Computed values

* ordered Mg0.75Zn0.25O (Pm-3m): PET-OMAD-S (machine-learned potential) polycrystalline transverse sound velocity 5.059 km s⁻¹, Debye characteristic temperature from elastic data 788.6 K
* NbRuRhCu (P4mm): vdW-DF2 electronic DOS in a window of about ±0.2 eV centered on the Fermi energy 0.406 states/eV per atom, Fermi velocity averaged over the Fermi surface 4.405 10⁵ m/s
* CaPb3 (Pm-3m), on the lattice of LaPb3: DFT-PBEsol lowest optical-branch frequency at the BZ center (negative for an imaginary mode) 41.19 cm^-1
* WMoCSi (P3m1): DFT (r2SCAN) (remark: without LO-TO splitting) ω_max(Γ) 606 cm^-1
* rock-salt CaTe: rev-vdW-DF2 volume 32.1 Å³ per atom [lab value: volume = 31.93 Å³/atom (diffraction)]
* Heusler TiNi2Ga: DFT-PBEsol electronic DOS in a window of about ±0.2 eV centered on the Fermi energy 0.828 states/eV per atom, Fermi velocity averaged over the Fermi surface 2.900 10⁵ m/s, G_H 58.68 GPa, E_Hill 159.3 GPa, elastic stiffness constant C11 219.1 GPa, elastic stiffness constant C12 169.5 GPa
* TaGeSi (P4/nmm): DFT (r2SCAN) volume 15.3 Å³ per atom
* antifluorite Rb2Te (Fm-3m): r2SCAN+D4 volume 51.7 Å³ per atom
* Ti3Mo3Al2 (R32): PET-OMat-S (machine-learned potential) (remark: without LO-TO splitting) ω_max(Γ) 311 cm^-1
* NiAgIr2 (P4/mmm): DFT-PBEsol ρ 16.58 g/cm³, average nearest-neighbor distance 2.650 Å, lattice parameter a 3.747 Å, cell length c 3.929 Å, average Ir-site bond length (12 nearest neighbors) 2.693 Å
* ordered In0.5Sc0.5N (P3m1): DFT-PBEsol incompressibility 139 GPa
* TiCoCu2 (P4mm): PET-OMat-S (machine-learned potential) (remark: without LO-TO splitting) ω_max(Γ) 270 cm^-1
* B2 YMg (Pm-3m): DFT-PBEsol elastic stiffness constant C44 40.34 GPa, ν_H 0.288 [lab value: C44 = 39 GPa]
* LiZn (Pmma): DFT-PBEsol electronic DOS in a window of about ±0.4 eV centered on the Fermi energy 0.320 states/eV per atom, maximum zone-centre phonon frequency ω_max of the modelled cell 440.9 cm^-1
* zinc-blende BN, +1% biaxial strain in the (001) plane: PBE0 calculated E_gap 6.35 eV [lab value: unstrained BN (zincblende, F-43m): band gap = 6.4 eV (300 K)]
* Ni2GeSi (Pmm2): DFT (r2SCAN) λ_e-ph 0.228, electron mean free path at 300 K 13.57 nm
* rock-salt InTe, at 2 GPa: DFT (r2SCAN) resistivity ρ at 300 K 18.7 micro-ohm cm
* Nb2MoCN2 (P-6m2): DFT (r2SCAN) (remark: doubtful) phonon-limited electrical resistivity ρ_c at 300 K 226.3 micro-ohm cm
* Ag (Fm-3m), +4.5% shear strain between [001] and [110]: DFT (r2SCAN) λ_e-ph 0.142, electron mean free path at 300 K 49.03 nm [lab value: unstrained Ag (Fm-3m): electron–phonon coupling constant = 0.1 (point-contact (transport-like) lambda, free-electron model, point-contact spectroscopy)]
* Nb2C (P-3m1), at 12 GPa: PBE+rVV10L volume 13.4 Å³ per atom
* AlB2N2P (I-4m2), -1.2% biaxial strain in the (001) plane: DFT-PBEsol incompressibility 230 GPa
* B2NP (P-4m2), -0.5% biaxial strain in the (001) plane: MS2 CBM effective mass 0.35 m_e
* BaSrCl4 (P4/mmm): r2SCAN+D3(BJ) orientationally averaged effective hole mass (harmonic average) 1.106 m_e
* ZrAg2Zn (Fm-3m): PET-OMAD-S (machine-learned potential) volume 17.2 Å³ per atom
* SrMg2As2 (P-3m1): DFT-PBEsol G_H 37.45 GPa, E_Hill 90.27 GPa, elastic stiffness constant C11 101.9 GPa, elastic stiffness constant C12 30.95 GPa, elastic stiffness constant C13 26.46 GPa
* rock-salt MgS: PET-OMAD-S (machine-learned potential) volume 17.4 Å³ per atom [lab value: volume = 17.61 Å³/atom (diffraction)]
* HfPtSi (F-43m): DFT-PBEsol lowest optical-branch frequency at the BZ center (negative for an imaginary mode) 183.9 cm^-1, ε_∞ (isotropic average) 15.31, directionally averaged long-wavelength refractive index 3.913, optical anisotropy Δn (n_e − n_o) 0.000
* AlBN2 (P3m1), +2.4% biaxial strain in the (10-10) plane: AM05 volume 8.5 Å³ per atom
* D022-TiGa3: DFT-PBEsol electronic DOS in a window of about ±0.2 eV centered on the Fermi energy 0.356 states/eV per atom, Fermi velocity averaged over the Fermi surface 5.557 10⁵ m/s, Drude ħω_p (rms average over x, y and z) 4.665 eV, intraband plasma frequency ω_p (E ∥ ab) 4.825 eV, Drude plasma energy ħω_p along the c axis 4.325 eV, direction-averaged resistivity scaling figure of merit (ρ_0λ) 14.24 10⁻¹⁶ Ω m²
* B1 ZnO: DFT-PBEsol incompressibility 187 GPa [lab value: bulk modulus = 194 GPa (powder, 300 K, high-pressure X-ray diffraction)]
* HfWCN (P3m1): DFT (r2SCAN) basal-plane ρλ 10.78 10⁻¹⁶ Ω m², ρλ along the c-axis 130.4 10⁻¹⁶ Ω m²
* beta1-Ni3Si, -0.8% uniaxial strain along [110]: GFN1-xTB (tight binding) E_strain 0.082 meV per atom, uniaxial tensile stress (negative in compression) -0.433 GPa